Computed values

Calculations on MoNb2Si3Ge3 [C2] with AM05 yield a calculated VBM–CBM gap of 0.0 eV. With r2SCAN+D3(BJ), we obtain for BiSF [P63mc] (on the lattice of BiSeF) a calculated VBM–CBM gap of 1.9 eV. Calculations on Sc2SiSe [Cmcm] with PBEsol yield a calculated VBM–CBM gap of 0.0 eV. Calculations on PdCuSb4 (palladium copper antimonide) [#123] with HSE06 yield a calculated VBM–CBM gap of 0.0 eV. Calculations on Ag3PO4 [#218] (-1.6% uniaxial strain along [001]) with sX-LDA yield a calculated VBM–CBM gap of 1.9 eV. With r²SCAN, we obtain for Mg2VO3 (magnesium vanadium oxide) [#71] (-2% uniaxial strain along [010]) a calculated VBM–CBM gap of 2.1 eV. With LDA, we obtain for SnCl3Br [#31] (at 0.5 GPa) a calculated VBM–CBM gap of 2.7 eV. With evGW@r2SCAN, we obtain for Si3ZrO8 [#111] a calculated VBM–CBM gap of 6.6 eV. With HSE06, we obtain for intermetallic CaPdAgPb2 [#119] a calculated VBM–CBM gap of 0.0 eV. Calculations on intermetallic YRu2Li3 [#191] with HSE06 yield a calculated VBM–CBM gap of 0.0 eV. With HSE06, we obtain for Li2CdGeSe2Te2 [#5] a calculated VBM–CBM gap of 2.0 eV. With HSEsol, we obtain for intermetallic TiZr6Bi [#143] a calculated VBM–CBM gap of 0.0 eV. With r²SCAN, we obtain for intermetallic RuNi2Cu2Al5 [#99] a calculated VBM–CBM gap of 0.0 eV. With r²SCAN, we obtain for SrMgZnF6 [P312] (+1% biaxial strain in the (0001) plane, other dimensions held) a calculated VBM–CBM gap of 6.0 eV. Calculations on C10H8Cl2AgI2N2 [#2] (-3.6% biaxial strain in the (001) plane, other dimensions held) with HSE06+D3(BJ) yield a calculated VBM–CBM gap of 0.0 eV. Calculations on CsYS2 (cesium yttrium sulfide) [#194] with HSE12s yield a calculated VBM–CBM gap of 3.1 eV. Calculations on KBaP (potassium barium phosphide) [#216] with LDA yield a calculated VBM–CBM gap of 1.1 eV. With PBEsol, we obtain for Zn6S3Se2Te [#160] (+1.5% shear strain between [0001] and [1-100]) a calculated VBM–CBM gap of 0.2 eV. Calculations on Li2Ti7Nb6O30 (lithium titanium niobium oxide) [#143] (-4.5% uniaxial strain along [1-100], other dimensions held) with DD-PBE0 yield a calculated VBM–CBM gap of 4.1 eV. Calculations on CrTiH5 (chromium titanium hydride) [#71] with r²SCAN yield a calculated VBM–CBM gap of 0.0 eV. Calculations on CaZnSi [P63/mmc] (-2.25% biaxial strain in the (0001) plane) with HSE06 yield a calculated VBM–CBM gap of 0.0 eV. Calculations on Sr2Cu3O5 (strontium copper oxide) [#65] (+1.6% uniaxial strain along [100]) with HSE06 yield a calculated VBM–CBM gap of 0.0 eV. Calculations on HgTe (mercury telluride) [#194] (at 4 GPa) with AM05 yield a calculated VBM–CBM gap of 0.0 eV. In experiments on HgTe (F-43m) at ambient pressure, the band gap is 0 eV (a semimetal, at an unstated temperature). Calculations on parkerite-type Pd3Bi2Se2 with PBEsol yield a calculated VBM–CBM gap of 0.0 eV. When it is measured, the band gap is 0 eV (a metal, no gap).